Simulation summary

| Formula | Space group | Case | expt. | Method | Remark | Result |
|---|---|---|---|---|---|---|
| h-boron nitride | - | +1.2% biaxial strain in the (0001) plane | unstrained BN (P63/mmc): volume 9.04 Å³/atom (diffraction) | r²SCAN+rVV10 | - | cell volume per atom 9.0 Å³ per atom |
| InSbTeSSe | Pm | - | - | HSE06+D3(BJ) | - | formation energy from the elements -0.22 eV atom⁻¹ |
| CaCo2O6 | P-31m | +0.75% uniaxial strain along [11-20] | - | r²SCAN | - | c 5.018 Å; theoretical density 4.181 g/cm^3; strain averaged over the two transverse directions -0.283 % |
| hexagonal gadolinium oxide | - | +2.25% shear strain between [1-100] and [0001] | - | r²SCAN | - | magnetization M 2.80 μ_B/atom |
| Sc3N2 | P-3m1 | - | - | PET-OMat-S (machine-learned potential) | - | formation energy from the elements -1.60 eV atom⁻¹ |
| MgCdHg3S5 | R3m | -4.5% biaxial strain in the (10-10) plane, other dimensions held | - | GGA-PBEsol | - | E_strain 44.03 meV/atom; mean in-plane normal stress in the tension-positive convention -6.713 GPa |
| C54 TiSi2 | Fddd | -3.6% biaxial strain in the (001) plane | - | GGA-PBEsol | - | min. optical phonon freq. at Γ (imag. as negative) 200.9 cm⁻¹ |
| K3RbAg2Bi2 | Pm | - | - | r²SCAN+D3(BJ)-ATM | - | mean electronic dielectric constant ε∞ 7.348; static refractive index n(0) averaged over directions 2.711 |
| CsLi2SbBr6 | R-3 | - | - | r²SCAN | - | theoretical minimum vertical band gap 3.288 eV |
| Ti4ZrV3Ge4 | I-42m | - | - | HSE12s+SOC | - | cell volume per atom 15.7 Å³ per atom |
| CdHg2Zn2S5 | I-4m2 | on the lattice of CdHg2Zn2Se5 | - | r²SCAN | - | min. optical phonon freq. at Γ (imag. as negative) 21.25 cm⁻¹ |
| SnPbSi2O8 | Cmm2 | on the lattice of SnGeSi2O8 | - | HSE06 | - | theoretical VBM–CBM gap 3.83 eV |
| RhPdZnAl | P4mm | - | - | r²SCAN | - | theoretical density 9.213 g/cm^3; ⟨dNN⟩ 2.582 Å; lattice constant a 3.021 Å; c 5.957 Å; Al-site bond length averaged over the 14 nearest neighbours 2.766 Å |
| BeZn4SeTe4 | Imm2 | +1.5% biaxial strain in the (001) plane | - | GGA-PBEsol | - | cell volume per atom 25.8 Å³ per atom |
| MgCd2O3 | Immm | - | - | N12 | - | cell volume per atom 11.8 Å³ per atom |
| lithium niobite (LiNbO2) | - | -2% biaxial strain in the (10-10) plane | - | GGA-PBEsol | - | min. optical phonon freq. at Γ (imag. as negative) 77.63 cm⁻¹; mean electronic dielectric constant ε∞ 8.639; static refractive index n(0) averaged over directions 2.939 |
| Pb5S2Se3 | I4/mmm | - | - | r²SCAN | without LO-TO splitting | highest-frequency Γ mode without LO–TO splitting 194 cm⁻¹ |
| TiSi2-type RuAl2 | - | +0.75% uniaxial strain along [010] | - | r²SCAN | - | E_strain 0.753 meV/atom; longitudinal stress in uniaxial tension (+) or compression (−) 2.317 GPa |
| RbIn4I5 | I4/m | - | - | r²SCAN+rVV10 | - | cell volume per atom 42.4 Å³ per atom |
| Sr5CaAg4Zn2 | C2/m | at 8 GPa | - | r²SCAN | - | D(E) averaged from about 0.4 eV below to about 0.4 eV above EF 0.646 states/eV per atom |
| A15 Mo3Sn | Pm-3n | -2% biaxial strain in the (001) plane | - | GGA-PBEsol | - | D(E) averaged from about 0.2 eV below to about 0.2 eV above EF 0.585 states/eV per atom; E_strain 20.54 meV/atom; mean in-plane normal stress in the tension-positive convention -10.55 GPa |
| CaFeOS | P21 | +2.4% biaxial strain in the (100) plane | unstrained CaFeOS (P63mc): volume 17.29 Å³/atom (293 K, diffraction) | HSE06 | - | cell volume per atom 18.4 Å³ per atom |
| Rb2MgGeTe4 | I-42m | +0.8% biaxial strain in the (100) plane | - | HSE06 | - | theoretical minimum vertical band gap 1.747 eV |
| TiSnPtS6 | P3m1 | +3.6% shear strain between [1-100] and [11-20] | - | PET-MAD-S 1.6+D3(BJ) (machine-learned potential) | without LO-TO splitting | highest-frequency Γ mode without LO–TO splitting 384 cm⁻¹ |